VZnCuO4 [Cmcm]
functional: r2SCAN+D3(BJ)
remark: doubtful
electron effective mass m*: 4.60 m0

PbHgS2 [P-4m2]
functional: WC
Γ-point frequency of the computational cell's topmost phonon branch: 264.8 cm-1

Ta5Pd [Cmmm]
functional: DFT-r2SCAN
lowest zone-center optical phonon frequency (negative if imaginary): 92.89 cm-1

SnSiC [P-3m1], on the lattice of GeSiC
functional: PET-OMat-S (machine-learned potential)
remark: without LO-TO splitting
highest phonon wavenumber at q = 0 (without LO–TO splitting): 964 cm-1

Ta2GaAlO8 [Cm]
functional: DFT-HSE06
calculated minimum vertical band gap: 6.083 eV

CuAu3 [I4/mmm], -1.2% biaxial strain in the (100) plane
functional: PET-OMAD-S (machine-learned potential)
remark: without LO-TO splitting
highest phonon wavenumber at q = 0 (without LO–TO splitting): 167 cm-1

AlGaIn2P4 [P3m1], at 8 GPa
functional: DFT-HSE06
remark: without LO-TO splitting
highest phonon wavenumber at q = 0 (without LO–TO splitting): 488 cm-1

RuSi2 [I4/mcm], on the lattice of CoSi2
functional: DFT (LDA)
calculated band-gap energy: 0.0 eV

rutile-type WO2
functional: TM
density of states within about 0.2 eV of the Fermi energy: 0.251 states/eV per atom

CoMg [P4/mmm]
functional: DFT-r2SCAN
lowest zone-center optical phonon frequency (negative if imaginary): 246.7 cm-1

ZrHf2SSe5 [P3m1]
functional: r2SCAN+D3(BJ)
lowest zone-center optical phonon frequency (negative if imaginary): 18.08 cm-1

SiSeH2 [Cm], on the lattice of SiSH2
functional: rVV10
remark: without LO-TO splitting
highest phonon wavenumber at q = 0 (without LO–TO splitting): 4249 cm-1

chalcopyrite InLiS2
functional: PET-OMAD-S (machine-learned potential)
lowest zone-center optical phonon frequency (negative if imaginary): 82.32 cm-1

VNbO5 [Ama2], +3.6% biaxial strain in the (001) plane, other dimensions held
functional: MACE-MPA-0 (machine-learned potential)
E(ε) − E(0): 22.22 meV per atom
mean biaxial stress (tension positive): 4.541 GPa

CuPd [P-6m2]
functional: vdW-DF2
density of states within about 0.2 eV of the Fermi energy: 0.525 states/eV per atom
mean Fermi velocity ⟨v_F⟩: 5.676 10⁵ m/s
Drude ħω_p (rms average over x, y and z): 5.760 eV
Drude plasma frequency for light polarized in the basal plane: 5.965 eV
intraband plasma frequency ω_p (E ∥ c): 5.328 eV
direction-averaged resistivity scaling figure of merit (ρ_0λ): 9.604 10⁻¹⁶ Ω m²

InRuLi2 [F-43m]
functional: DFT (LDA)
density of states within about 0.2 eV of the Fermi energy: 0.513 states/eV per atom
mean Fermi velocity ⟨v_F⟩: 4.454 10⁵ m/s
arithmetic mean of the Voigt and Reuss shear moduli: 29.67 GPa
Young's modulus E in the Hill approximation: 80.03 GPa
elastic tensor component C11: 102.8 GPa
elastic tensor component C12: 80.98 GPa

Sn2Ge3 [Imma]
functional: DFT-PBEsol
E_f: 0.1 eV per atom

RhNa2 [Fm-3m]
functional: DFT-HSE06
magnetic moment per atom: 0.4 μB per atom

AgInAt4 [I-4], +1.6% biaxial strain in the (001) plane
functional: DFT-PBEsol
calculated band-gap energy: 1.1 eV

RbNaMgO2 [C2/c]
functional: DFT-r2SCAN
atomic volume: 16 A^3/atom

NiNbSrAs2 [I-4m2]
functional: DFT-PBEsol
K_0: 77 GPa

FeCaO4 [I41/a]
functional: MS-PBEl
remark: doubtful: it includes the strain energy of another functional's geometry
E_f: -1.6 eV per atom

As3GaN4 [P3m1]
functional: DFT-PBEsol
E_f: 0.6 eV per atom

V2ZnTe4 [C2/m]
functional: DFT-PBEsol
atomic volume: 23 A^3/atom

Sn7Si [R3m]
functional: PET-OMat-S (machine-learned potential)
atomic volume: 35 A^3/atom

Al3CoRu2 [P4/mmm]
functional: PET-OMat-S (machine-learned potential)
atomic volume: 13 A^3/atom

Nb4Ta [R-3m]
functional: MACE-MPA-0 (machine-learned potential)
remark: doubtful: it relaxed to a cell whose proportions differ from the given one's by over 8%
K_0: 172 GPa

B20 AlPt [P213], -0.8% biaxial strain in the (111) plane
functional: DFT-HSE06
calculated band-gap energy: 0.0 eV
observed: unstrained AlPt (cubic chiral B20 (FeSi type), P213): band gap 0 eV (metallic, no gap)

Au5Cr [Pmmm]
functional: DFT-PBEsol
remark: doubtful: it relaxed to a cell whose proportions differ from the given one's by over 8%
density of states within about 0.4 eV of the Fermi energy: 0.415 states/eV per atom
largest single-site spin moment (m_max): 3.662 Bohr magnetons

AlIn2YN4 [I-4]
functional: DFT-HSE06
calculated band-gap energy: 2.2 eV

kesterite SnZnAg2S4
functional: LC-ωPBE
calculated band-gap energy: 6.8 eV

CuRhZr4 [Cmmm]
functional: DFT-HSE06
lowest zone-center optical phonon frequency (negative if imaginary): 86.88 cm-1